First-principles data

CdZrO3 in Pnma, on the lattice of CaZrO3 by B3PW91 => calculated smallest valence-to-conduction band gap at the same k-point 4.366 eV
tetragonal MgSc2Se4 (magnesium scandium selenide) in I-4, tetragonal by optPBE-vdW => calculated smallest valence-to-conduction band gap at the same k-point 2.396 eV; vs experimental value: MgSc2Se4 (Fd-3m): optical gap 2.3 eV (a weak edge, below a stronger one near 2.8 eV, at 295 K, from a Tauc plot of absorption, on a powder)
trigonal PbV2O6 (lead vanadium oxide) in P-31m, trigonal by PBEsol (remark: doubtful: the gap is so narrow that the bands may be crossed or inverted) => calculated smallest valence-to-conduction band gap at the same k-point 0.481 eV; vs experimental value: PbV2O6 (Pnma): band gap 2.6 eV
monoclinic MgZn2Cl6 (magnesium zinc chloride) in C2/m, monoclinic by HSE06 => calculated smallest valence-to-conduction band gap at the same k-point 6.076 eV
diamond cubic Si in Fd-3m by LDA => calculated smallest valence-to-conduction band gap at the same k-point 2.549 eV; vs experimental value: smallest direct gap 3.4 eV (300 K)
tetragonal Na2ZnSnSe4 (sodium zinc tin selenide) in I-42m, tetragonal, at p = 2 GPa by LMBJ => calculated smallest valence-to-conduction band gap at the same k-point 2.594 eV
tetragonal MgLi2SnS4 (magnesium lithium tin sulfide) in I-42m, tetragonal by DD-r²SCANH => calculated smallest valence-to-conduction band gap at the same k-point 4.131 eV
ZnSnSCl2 in Cmcm, +1.6% uniaxial strain along [001], other dimensions held by HSE06 => calculated smallest valence-to-conduction band gap at the same k-point 3.398 eV
Cs2InSb in P21/m, +0.5% uniaxial strain along [010] by RS-DDH => calculated smallest valence-to-conduction band gap at the same k-point 0.959 eV
monoclinic Pb2SnZnS4 (lead tin zinc sulfide) in Pm, monoclinic, at p = 4 GPa by HSE06 => calculated smallest valence-to-conduction band gap at the same k-point 1.945 eV, hole conductivity effective mass (directional harmonic mean) 0.429 m0
Sc6AlGaN8 in C2 by LDA => calculated smallest valence-to-conduction band gap at the same k-point 0.456 eV
monoclinic PbTiAs2O8 in C2/m, monoclinic, (010) biaxial strain, ε = +3% by LC-ωPBE => calculated smallest valence-to-conduction band gap at the same k-point 9.800 eV